At the HSEsol level, a (100)-oriented surface of LaCuCoP2 [I-4m2] (t_film = 3.9 Å) shows a work function of 4.11 eV.

According to EV93, Sc2ZrPd3 [P4/mmm] has an electronic density of states near the Fermi level (within about 0.2 eV) of 0.880 states/eV per atom.

According to DFT (r2SCAN), Pb5STe3Se [Imm2] (remark: doubtful: the cell and its end members may not have kept one structure) has a formation energy referenced to the Immm phases of Pb5SSe4 and Pb5STe4 of 13.69 meV/atom.

According to evGW0@PBEsol, orthorhombic ZnGeN2 has a calculated electronic band gap of 3.30 eV. When ZnGeN2 (Pna21) is measured, the band gap is 3.42 eV (powder).

According to DFT-PBEsol, Na substituting for Sc (15-fold site) in Sc5Ge3 [P63/mcm] (1 in 20) has a substitution energy of 2.08 eV.

At the DFT (r2SCAN) level, Ga on the Si site (Ga_Si) in ordered Sn0.5Ge1.5SiN4 [R-3m] (site fraction 1/4) shows a substitution energy of 2.40 eV.

At the DFT-PBEsol level, the (11-20) surface of Au2SnSb [R3m] (8.3 Å film) shows an electronic density of states near the Fermi level (within about 0.2 eV) of 0.460 states/eV per atom.

At the hybrid DFT (HSE06) level, a neutral Se vacancy (site 5 of 5) in Cd8S2Se5Te [Cm] (32-atom cell, from the pure elements) shows a formation energy E_f of 2.93 eV.